DFT results

Task: estimate the HSE06 result for TiTeI2 (C2/m).
Answer: calculated smallest direct band-gap energy E_g,dir 1.03 eV, mass per unit volume 4.63 g cm⁻³ and ΔE vs. competing phases 91 meV/atom

Q: What does r2SCAN+U give for 12R-BaFeO3?
A: The calculated energy gap is 0.00 eV.

Q: What does PBE give for DyPdTl (P-62m)?
A: The V/N is 22.6 Å³ per atom.
In experiments on DyPdTl (P-62m), the volume is 21.39 Å³/atom (diffraction).

Q: What does r2SCAN+rVV10 give for TlSrF3 (R3c)?
A: The mass per unit volume is 5.97 g cm⁻³ and the atomization energy per atom is 4.62 eV atom⁻¹.